DFT results

MoSe$_4$W in P$\bar{6}$m2, +1.6% (0001) biaxial strain, out-of-plane dimension fixed by TASK -> electron effective mass 0.76 m_e
Bi$_3$SbY$_4$ in Pm$\bar{3}$m, +4.5% shear, axes [110] and [001] by PBE (remark: doubtful) -> energy relative to the unstrained cell 2.558 meV/atom
K$_6$S$_4$Zn in P6$_3$mc by PBEsol -> lattice constant a 9.707 Å, lattice constant c 7.575 Å, density 2.301 g/cm³, mean distance to the nearest neighbour 2.795 Å, shortest distance from Zn to its first shell of neighbours 2.399 Å, longest distance from Zn to its first shell of neighbours 2.402 Å [experimental value: a = 9.779, c = 7.623 Å (powder X-ray diffraction)]
CdS in P63mc by PET-MAD-S 1.6 (machine-learned potential) -> formation energy -0.8 eV/atom [experimental value: CdS (wurtzite, P63mc): formation enthalpy -144.3 kJ/mol, or -0.7478 eV/atom (298 K)]
AlCdInTe$_4$, 2D sheet by TPSS -> ionization potential 4.6 eV
CdS$_2$Zn in P$\bar{4}$m2, under biaxial strain of +1% in the (110) plane by PBE (remark: doubtful) -> mean electronic relative permittivity 6.190, long-wavelength refractive index (mean over directions) 2.488
Na2LaNdO4 in I-4m2 by PBEsol -> magnetic moment 0.4 μB/atom
Co$_3$GePdSi$_3$ in Pm by SevenNet-l3i5 (machine-learned potential) (remark: without LO-TO splitting) -> highest zone-center phonon 419 cm-1
ZrPtS2Se2, sheet, +3% uniaxial strain along a shortest lattice vector by GFN1-xTB (tight binding) -> calculated band gap 0.5 eV
GeNi$_8$Si$_7$ in Pm, +1.5% uniaxial deformation along [100] by r2SCAN (remark: doubtful) -> energy relative to the unstrained cell 1.638 meV/atom
C$_5$Si$_4$Sn in I$\bar{4}$m2, under biaxial strain of +0.75% in the (100) plane by PBE -> lattice constant c 22.86 Å, density 4.139 g/cm³, mean distance to the nearest neighbour 1.939 Å, shortest distance from Sn to its first shell of neighbours 2.143 Å, longest distance from Sn to its first shell of neighbours 2.146 Å, strain normal to the (100) plane -0.229 %
MoN$_2$Ta in P3m1 by PBEsol -> formation energy -0.9 eV/atom
HfS$_4$Sn, 2D sheet by PBE -> electron affinity 6.3 eV
Ti3SnSe8, sheet, +2% biaxial strain in its plane by PBEsol -> work function 5.4 eV
HNiS$_2$ in Cmcm by PBE (remark: doubtful: it includes the strain energy of another functional's geometry) -> formation energy -0.2 eV/atom
MnO$_3$Pb in R$\bar{3}$c, at p = 2.5 GPa by PBE -> magnetic moment 0.6 μB/atom